rigid-ion Morse (force field) run on GeSi3O8 (C2) finished: volume = 14 Å³/atom
PBEsol run on CuSO4 (Pmn2_1, no. 31) finished: volume = 11 Å³/atom [experimental value: CuSO4 (Pnma): volume = 11.27 Å³/atom (100 K, diffraction)]
PBEsol run on intermetallic Hf7V (P-6m2, no. 187), +1% biaxial strain in the (0001) plane (remark: doubtful) finished: volume = 21 Å³/atom
r2SCAN run on rock salt NaF (Fm-3m, no. 225), -2% biaxial strain in the (001) plane finished: volume = 12 Å³/atom [experimental value: unstrained NaF (Fm-3m): volume = 12.44 Å³/atom (303 K, diffraction)]
r2SCAN run on lead cadmium tin selenide Pb2Cd2SnSe5 (R3m, no. 160) finished: volume = 26 Å³/atom
r2SCAN run on monoclinic WP2 finished: volume = 15 Å³/atom [experimental value: volume = 14.60 Å³/atom (diffraction)]
LDA run on α-Al2O3 finished: volume = 8 Å³/atom [experimental value: volume = 8.49 Å³/atom (diffraction)]
PET-OMAD-S (machine-learned potential) run on RuLiGa2 (Fm-3m) finished: volume = 13 Å³/atom [experimental value: volume = 14.03 Å³/atom (diffraction)]
PET-OMat-S (machine-learned potential) run on zircon-type ScPO4, -0.5% biaxial strain in the (001) plane finished: volume = 11 Å³/atom [experimental value: unstrained ScPO4 (I41/amd): volume = 10.43 Å³/atom (diffraction)]
r2SCAN+D3(BJ)+SOC run on cubic double perovskite Cs2AgInBr6 finished: volume = 33 Å³/atom
PBEsol run on VNbCN (Pmm2, no. 25) finished: volume = 11 Å³/atom
PBE run on GaBP2 (P-4m2, no. 115), -3% biaxial strain in the (001) plane finished: volume = 15 Å³/atom
PBEsol run on barium lanthanum copper oxide Ba2LaCu3O7 (Pmmm, no. 47), +1% uniaxial strain along [001] finished: volume = 14 Å³/atom
PBEsol run on ordered Sc0.5In0.5N (C2/m, no. 12) finished: volume = 12 Å³/atom
vdW-DF run on BN (P-6m2, no. 187), +1.5% biaxial strain in the (0001) plane finished: volume = 10 Å³/atom [experimental value: unstrained BN (F-43m): volume = 5.91 Å³/atom (diffraction)]
PET-MAD-S 1.6 (machine-learned potential) run on LaGaO3 (I4/mcm), at 9 GPa finished: volume = 11 Å³/atom [experimental value: LaGaO3 (Pnma) at ambient pressure: volume = 11.74 Å³/atom (diffraction)]
SevenNet-0 (machine-learned potential) run on PtNi3SiGe3 (Pm), -0.8% uniaxial strain along [001] finished: volume = 14 Å³/atom
rigid-ion Morse (force field) run on barium calcium titanium oxide BaCaTi2O6 (P4/mmm, no. 123), +0.75% biaxial strain in the (001) plane finished: volume = 12 Å³/atom
PBE run on SrZrRu2Si2 (P4mm) finished: volume = 21 Å³/atom
optB88-vdW run on TiSi2O6 (C222, no. 21) finished: volume = 16 Å³/atom
rev-vdW-DF2 run on intermetallic TiNbMo2 (Imm2, no. 44), +0.8% biaxial strain in the (001) plane finished: volume = 16 Å³/atom
PBEsol run on hexagonal VB2 finished: volume = 8 Å³/atom [experimental value: volume = 7.82 Å³/atom (diffraction)]
PET-MAD-S 1.6 (machine-learned potential) run on barium strontium zirconium oxide BaSrZr2O6 (P4/mmm, no. 123), -0.75% biaxial strain in the (001) plane finished: volume = 14 Å³/atom
r2SCAN run on YPbPS (P4/mmm, no. 123) finished: volume = 25 Å³/atom